PbSnBi2 [No. 160] | MACE-MPA-0 (machine-learned potential) (remark: doubtful: it relaxed to a cell whose proportions differ from the given one's by over 8%) | volume per atom 35.0 A^3/atom
PtV2Nb2O9 [Cmc21] | PBE+U | volume per atom 11.6 A^3/atom
Mo2NbN3 [P-6], -0.75% uniaxial strain along [0001] | r2SCAN meta-GGA | volume per atom 11.0 A^3/atom
InGaP2 [R3m] | GFN1-xTB (tight binding) | volume per atom 24.1 A^3/atom
sulphur (S) [No. 221] | PET-OMAD-S (machine-learned potential) | volume per atom 16.2 A^3/atom [expt.: S (Fddd): volume 25.32 Å³/atom (diffraction)]
IrNi7Si8 [Cm], at 2 GPa | DFT (PBEsol) | volume per atom 12.1 A^3/atom
Sc2H3P3O9 [P63/m], +3.6% biaxial strain in the (0001) plane | SevenNet-0 (machine-learned potential) | volume per atom 15.5 A^3/atom [expt.: unstrained Sc2H3P3O9 (P63/m): volume 13.52 Å³/atom (293 K, diffraction)]
Cs2SnBr6 [Fm-3m] | DFT-LDA | volume per atom 32.4 A^3/atom